Computed values

According to the learned potential PET-MAD, at its own relaxed structure and not DFT's, La2YGe2Cl3 [C2/m] has an equilibrium volume predicted by a machine-learned interatomic potential of 26.75 Å³ per atom, a MLFF-predicted E_form after MLFF relaxation of -1.846 eV/atom and an energy relative to competing phases from a machine-learning potential at its own optimized geometries of 54 meV atom⁻¹.
According to the learned potential PET-MAD, at its own relaxed structure and not DFT's, LiWSbO6 [P3] has an equilibrium volume predicted by a machine-learned interatomic potential of 12.23 Å³ per atom, a MLFF-predicted E_form after MLFF relaxation of -1.910 eV/atom and an energy relative to competing phases from a machine-learning potential at its own optimized geometries of 141 meV atom⁻¹.
At the the learned potential PET-MAD, at its own relaxed structure and not DFT's level, Li7LaAl2 [P4/mmm] shows an equilibrium volume predicted by a machine-learned interatomic potential of 20.76 Å³ per atom, a MLFF-predicted E_form after MLFF relaxation of -0.103 eV/atom and an energy relative to competing phases from a machine-learning potential at its own optimized geometries of 61 meV atom⁻¹.
Experimentally, RhO2 (P42/mnm) has a formation enthalpy of -245 kJ/mol, or -0.846 eV per atom (extrapolated from measurements at 850 to 1,050 K, at 298 K, from a solid-state electrochemical cell's emf). According to the learned potential PET-MAD, at its own relaxed structure and not DFT's, RhO2 [Pa-3] has an equilibrium volume predicted by a machine-learned interatomic potential of 9.47 Å³ per atom, a MLFF-predicted E_form after MLFF relaxation of -0.895 eV/atom and an energy relative to competing phases from a machine-learning potential at its own optimized geometries of 51 meV atom⁻¹.
According to the learned potential PET-MAD, at its own relaxed structure and not DFT's, Cd2PI [Pna21] has an equilibrium volume predicted by a machine-learned interatomic potential of 32.37 Å³ per atom, a MLFF-predicted E_form after MLFF relaxation of -0.403 eV/atom and an energy relative to competing phases from a machine-learning potential at its own optimized geometries of -21 meV atom⁻¹.
According to the learned potential PET-MAD, at its own relaxed structure and not DFT's, InNb2O2Cl4 [Pmm2] has an equilibrium volume predicted by a machine-learned interatomic potential of 22.97 Å³ per atom, a MLFF-predicted E_form after MLFF relaxation of -1.788 eV/atom and an energy relative to competing phases from a machine-learning potential at its own optimized geometries of 83 meV atom⁻¹.
According to the learned potential PET-MAD, at its own relaxed structure and not DFT's, Sr2Ga2P [R-3m] has an equilibrium volume predicted by a machine-learned interatomic potential of 27.35 Å³ per atom, a MLFF-predicted E_form after MLFF relaxation of -0.817 eV/atom and an energy relative to competing phases from a machine-learning potential at its own optimized geometries of 87 meV atom⁻¹.
According to the learned potential PET-MAD, at its own relaxed structure and not DFT's, CuZn5 [Cmmm] has an equilibrium volume predicted by a machine-learned interatomic potential of 13.53 Å³ per atom, a MLFF-predicted E_form after MLFF relaxation of -0.036 eV/atom and an energy relative to competing phases from a machine-learning potential at its own optimized geometries of 39 meV atom⁻¹.